gray tin (Sn) was studied in PET-OMAD-S (machine-learned potential), where its arithmetic mean of the Voigt and Reuss shear moduli equals 18.46 GPa, its Hill Young's modulus EH equals 48.27 GPa, its single-crystal elastic constant C11 equals 57.79 GPa, its single-crystal elastic constant C12 equals 33.84 GPa, its single-crystal elastic constant C44 equals 24.66 GPa and its Poisson's ratio from the Hill-averaged bulk and shear moduli equals 0.308. In experiments on it, the C11 is 69 GPa (semiconducting form), the C12 is 29 GPa (diamond) and the C44 is 32 GPa (inelastic neutron scattering data). In experiments on Sn (I41/amd), the Young's modulus is 55 GPa (298 K). In experiments on Sn (beta (white tin), I41/amd), the Poisson's ratio is 0.33. In experiments on Sn (tetragonal, I41/amd), the shear modulus is 18 GPa (298 K).
CaMgNb2P4 in P4/mmm (on the lattice of CaMgTi2P4) was studied in PBE, where its arithmetic mean of the Voigt and Reuss shear moduli equals 60.72 GPa, its Hill Young's modulus EH equals 153.8 GPa, its single-crystal elastic constant C11 equals 237.9 GPa, its single-crystal elastic constant C12 equals 43.77 GPa, its single-crystal elastic constant C13 equals 42.39 GPa and its single-crystal elastic constant C33 equals 254.8 GPa.
Within SevenNet-l3i5+D3(BJ) (machine-learned potential), In1 Sb1 Se2 Te1 in #160 is found to have an arithmetic mean of the Voigt and Reuss shear moduli of 14.04 GPa, a Hill Young's modulus EH of 36.81 GPa, a single-crystal elastic constant C11 of 69.33 GPa, a single-crystal elastic constant C12 of 37.53 GPa, a single-crystal elastic constant C13 of 22.36 GPa and a single-crystal elastic constant C33 of 29.27 GPa.
beta-HgS in #216 was studied in MACE-MPA-0 (machine-learned potential), where its arithmetic mean of the Voigt and Reuss shear moduli equals 15.16 GPa, its Hill Young's modulus EH equals 41.17 GPa, its single-crystal elastic constant C11 equals 58.38 GPa, its single-crystal elastic constant C12 equals 43.43 GPa, its single-crystal elastic constant C44 equals 24.25 GPa and its Poisson's ratio from the Hill-averaged bulk and shear moduli equals 0.358. In the lab, it shows a C11 of 81.3 GPa (β, 300 K), a C12 of 62.2 GPa (cubic) and a C44 of 26.4 GPa (β, 300 K).
Si4GeSn3 in P2 was studied in GFN1-xTB (tight binding), where its arithmetic mean of the Voigt and Reuss shear moduli equals 22.30 GPa, its Hill Young's modulus EH equals 60.42 GPa, its Poisson's ratio from the Hill-averaged bulk and shear moduli equals 0.354, its empirical Vickers hardness estimate equals 3.368 GPa, its speed of sound (longitudinal, polycrystalline) equals 4.672 km/s and its shear sound speed (polycrystalline) equals 2.218 km/s.
rock-salt InN was studied in PBE, where its arithmetic mean of the Voigt and Reuss shear moduli equals 94.33 GPa, its Hill Young's modulus EH equals 234.0 GPa, its single-crystal elastic constant C11 equals 247.4 GPa, its single-crystal elastic constant C12 equals 101.5 GPa, its single-crystal elastic constant C44 equals 112.0 GPa and its Poisson's ratio from the Hill-averaged bulk and shear moduli equals 0.240.
Within PET-OMat-S (machine-learned potential), C15 ZrZn2 is found to have an arithmetic mean of the Voigt and Reuss shear moduli of 55.41 GPa, a Hill Young's modulus EH of 140.4 GPa, a single-crystal elastic constant C11 of 176.5 GPa, a single-crystal elastic constant C12 of 62.58 GPa, a single-crystal elastic constant C44 of 54.40 GPa and a Poisson's ratio from the Hill-averaged bulk and shear moduli of 0.267.
Nb1 O8 Ta2 W1 in #10 was studied in PET-MAD-S 1.6 (machine-learned potential), where its arithmetic mean of the Voigt and Reuss shear moduli equals 102.2 GPa, its Hill Young's modulus EH equals 270.5 GPa, its Poisson's ratio from the Hill-averaged bulk and shear moduli equals 0.324, its speed of sound (longitudinal, polycrystalline) equals 6.536 km/s, its shear sound speed (polycrystalline) equals 3.339 km/s and its Debye temperature derived from elastic moduli equals 492.4 K.
SnSi5Ge6 in P3m1 was studied in PET-OMat-S (machine-learned potential), where its arithmetic mean of the Voigt and Reuss shear moduli equals 42.79 GPa, its Hill Young's modulus EH equals 105.4 GPa, its single-crystal elastic constant C11 equals 127.0 GPa, its single-crystal elastic constant C12 equals 37.80 GPa, its single-crystal elastic constant C13 equals 26.84 GPa and its single-crystal elastic constant C33 equals 152.0 GPa.
Within r2SCAN, Cd1 Sb4 Zn1 in #22 is found to have an arithmetic mean of the Voigt and Reuss shear moduli of 18.96 GPa, a Hill Young's modulus EH of 48.48 GPa, a Poisson's ratio from the Hill-averaged bulk and shear moduli of 0.278, a speed of sound (longitudinal, polycrystalline) of 3.168 km/s and a shear sound speed (polycrystalline) of 1.756 km/s.
Ba2SbF in P4/mmm was studied in SevenNet-0 (machine-learned potential), where its arithmetic mean of the Voigt and Reuss shear moduli equals 13.12 GPa, its Hill Young's modulus EH equals 34.29 GPa, its single-crystal elastic constant C11 equals 54.62 GPa, its single-crystal elastic constant C12 equals 25.99 GPa, its single-crystal elastic constant C13 equals 14.23 GPa and its single-crystal elastic constant C33 equals 49.80 GPa.
Within PET-OMat-S (machine-learned potential), NiAg3 in Pmm2 is found to have an arithmetic mean of the Voigt and Reuss shear moduli of 27.20 GPa, a Hill Young's modulus EH of 75.21 GPa, a Poisson's ratio from the Hill-averaged bulk and shear moduli of 0.383, a speed of sound (longitudinal, polycrystalline) of 3.800 km/s, a shear sound speed (polycrystalline) of 1.657 km/s and a Debye temperature derived from elastic moduli of 221.0 K.
Al3 As3 N8 in #6 was studied in SevenNet-l3i5 (machine-learned potential), where its arithmetic mean of the Voigt and Reuss shear moduli equals 72.04 GPa, its Hill Young's modulus EH equals 187.2 GPa, its Poisson's ratio from the Hill-averaged bulk and shear moduli equals 0.299, its speed of sound (longitudinal, polycrystalline) equals 7.827 km/s, its shear sound speed (polycrystalline) equals 4.187 km/s and its Debye temperature derived from elastic moduli equals 607.2 K.
Within PBE+D3(BJ), Pt2 S6 Sn1 in #164 is found to have an arithmetic mean of the Voigt and Reuss shear moduli of 32.87 GPa, a Hill Young's modulus EH of 80.78 GPa, a single-crystal elastic constant C11 of 182.5 GPa, a single-crystal elastic constant C12 of 53.90 GPa and a single-crystal elastic constant C13 of 24.82 GPa.
BaCaTi2O6 in P4/mmm was studied in PBEsol, where its arithmetic mean of the Voigt and Reuss shear moduli equals 102.7 GPa, its Hill Young's modulus EH equals 259.5 GPa, its single-crystal elastic constant C11 equals 327.7 GPa, its single-crystal elastic constant C12 equals 119.1 GPa and its single-crystal elastic constant C13 equals 103.6 GPa.
CsYAl8 in C2/m was studied in PET-OMAD-S (machine-learned potential), where its arithmetic mean of the Voigt and Reuss shear moduli equals 26.37 GPa and its Hill Young's modulus EH equals 68.07 GPa.
O5 Ti1 W1 in #31 was studied in PET-OMat-S (machine-learned potential), where its arithmetic mean of the Voigt and Reuss shear moduli equals 59.36 GPa, its Hill Young's modulus EH equals 158.3 GPa, its Poisson's ratio from the Hill-averaged bulk and shear moduli equals 0.333, its speed of sound (longitudinal, polycrystalline) equals 6.602 km/s, its shear sound speed (polycrystalline) equals 3.301 km/s and its Debye temperature derived from elastic moduli equals 462.2 K.
Mg1 Nb2 O6 in #65 was studied in SevenNet-0 (machine-learned potential), where its arithmetic mean of the Voigt and Reuss shear moduli equals 70.87 GPa, its Hill Young's modulus EH equals 185.4 GPa and its total energy with respect to the P42/mnm-ordered phase equals 28.80 meV per atom.
Within PET-OMat-S (machine-learned potential), C1 Nb2 Si1 in #166 is found to have an arithmetic mean of the Voigt and Reuss shear moduli of 36.64 GPa, a Hill Young's modulus EH of 102.9 GPa, a single-crystal elastic constant C11 of 250.6 GPa, a single-crystal elastic constant C12 of 121.7 GPa, a single-crystal elastic constant C13 of 164.3 GPa and a single-crystal elastic constant C33 of 207.2 GPa.
As3 Ga2 In1 in #156 was studied in GFN1-xTB (tight binding), where its arithmetic mean of the Voigt and Reuss shear moduli equals 23.46 GPa, its Hill Young's modulus EH equals 62.18 GPa, its single-crystal elastic constant C11 equals 92.30 GPa, its single-crystal elastic constant C12 equals 42.07 GPa, its single-crystal elastic constant C13 equals 39.37 GPa and its single-crystal elastic constant C33 equals 107.3 GPa.
Within MACE-MPA-0 (machine-learned potential), Nb3 Ta3 Zn4 in #38 is found to have an arithmetic mean of the Voigt and Reuss shear moduli of 46.06 GPa, a Hill Young's modulus EH of 126.1 GPa, a Poisson's ratio from the Hill-averaged bulk and shear moduli of 0.369, a speed of sound (longitudinal, polycrystalline) of 4.541 km/s, a shear sound speed (polycrystalline) of 2.070 km/s and a Debye temperature derived from elastic moduli of 271.6 K.
Within PET-OMAD-S (machine-learned potential), Ge1 N8 Si4 Sn1 in #6 is found to have an arithmetic mean of the Voigt and Reuss shear moduli of 77.55 GPa, a Hill Young's modulus EH of 201.9 GPa, a Poisson's ratio from the Hill-averaged bulk and shear moduli of 0.302, an empirical Vickers hardness estimate of 11.71 GPa, a speed of sound (longitudinal, polycrystalline) of 8.030 km/s and a shear sound speed (polycrystalline) of 4.279 km/s.
Within LDA, Hg2SSe in P3m1 (remark: doubtful) is found to have an arithmetic mean of the Voigt and Reuss shear moduli of 8.84 GPa, a Hill Young's modulus EH of 25.35 GPa, a single-crystal elastic constant C11 of 75.87 GPa, a single-crystal elastic constant C33 of 88.82 GPa, a single-crystal elastic constant C44 of 9.17 GPa and a Poisson's ratio from the Hill-averaged bulk and shear moduli of 0.434.
Ge2 Si1 Sn1 in #115 was studied in RPBE, where its arithmetic mean of the Voigt and Reuss shear moduli equals 37.22 GPa, its Hill Young's modulus EH equals 90.03 GPa, its single-crystal elastic constant C11 equals 104.1 GPa, its single-crystal elastic constant C12 equals 17.95 GPa, its single-crystal elastic constant C13 equals 32.49 GPa and its single-crystal elastic constant C33 equals 90.81 GPa.
Within MACE-MPA-0 (machine-learned potential), B2 Ge2 Mg1 in #58 is found to have an arithmetic mean of the Voigt and Reuss shear moduli of 41.14 GPa, a Hill Young's modulus EH of 106.8 GPa, a Poisson's ratio from the Hill-averaged bulk and shear moduli of 0.298, a speed of sound (longitudinal, polycrystalline) of 5.781 km/s, a shear sound speed (polycrystalline) of 3.100 km/s and a Debye temperature derived from elastic moduli of 419.5 K.
C1 O6 Si2 in #5 was studied in MACE-MPA-0+D3(BJ) (machine-learned potential), where its arithmetic mean of the Voigt and Reuss shear moduli equals 69.46 GPa, its Hill Young's modulus EH equals 167.4 GPa, its Poisson's ratio from the Hill-averaged bulk and shear moduli equals 0.205, its speed of sound (longitudinal, polycrystalline) equals 8.036 km/s, its shear sound speed (polycrystalline) equals 4.897 km/s and its Debye temperature derived from elastic moduli equals 736.4 K.
fluorite-type SnO2 in Fm-3m was studied in PBE, where its arithmetic mean of the Voigt and Reuss shear moduli equals 53.63 GPa, its Hill Young's modulus EH equals 146.8 GPa and its relative energy (rutile phase = 0) equals 252.1 meV per atom. When SnO2 (P42/mnm) is measured, the shear modulus is 98 GPa (polycrystal, 293 K) and the Young's modulus is 262 GPa (single crystal, Voigt-Reuss-Hill average of ultrasonic elastic constants).
Within PET-MAD-S 1.6 (machine-learned potential), Ga1 In1 N2 in #123 is found to have an arithmetic mean of the Voigt and Reuss shear moduli of 122.3 GPa, a Hill Young's modulus EH of 308.5 GPa, a single-crystal elastic constant C11 of 404.9 GPa, a single-crystal elastic constant C12 of 77.92 GPa, a single-crystal elastic constant C13 of 162.1 GPa and a single-crystal elastic constant C33 of 323.6 GPa.
Al1 B3 N3 P1 in #8 was studied in GFN1-xTB (tight binding), where its arithmetic mean of the Voigt and Reuss shear moduli equals 69.91 GPa, its Hill Young's modulus EH equals 181.9 GPa, its Poisson's ratio from the Hill-averaged bulk and shear moduli equals 0.301, its speed of sound (longitudinal, polycrystalline) equals 9.586 km/s and its shear sound speed (polycrystalline) equals 5.116 km/s.
Cu1 O2 Zn1 in #160 was studied in MACE-MPA-0 (machine-learned potential), where its arithmetic mean of the Voigt and Reuss shear moduli equals 23.04 GPa, its Hill Young's modulus EH equals 64.95 GPa, its single-crystal elastic constant C11 equals 171.2 GPa, its single-crystal elastic constant C12 equals 106.5 GPa, its single-crystal elastic constant C13 equals 84.22 GPa and its single-crystal elastic constant C33 equals 182.0 GPa.
Within SevenNet-l3i5 (machine-learned potential), ZnSnN2 in P21/c is found to have an arithmetic mean of the Voigt and Reuss shear moduli of 48.45 GPa, a Hill Young's modulus EH of 128.3 GPa, a ΔE (vs. Ima2 phase) of -296.0 meV per atom, a Poisson's ratio from the Hill-averaged bulk and shear moduli of 0.324, a speed of sound (longitudinal, polycrystalline) of 5.560 km/s and a shear sound speed (polycrystalline) of 2.835 km/s.
Al3 Ga1 N6 Sc2 in #38 was studied in PET-OMAD-S+D3(BJ) (machine-learned potential), where its arithmetic mean of the Voigt and Reuss shear moduli equals 176.7 GPa, its Hill Young's modulus EH equals 424.0 GPa, its Poisson's ratio from the Hill-averaged bulk and shear moduli equals 0.200, its speed of sound (longitudinal, polycrystalline) equals 9.892 km/s, its shear sound speed (polycrystalline) equals 6.059 km/s and its Debye temperature derived from elastic moduli equals 945.9 K.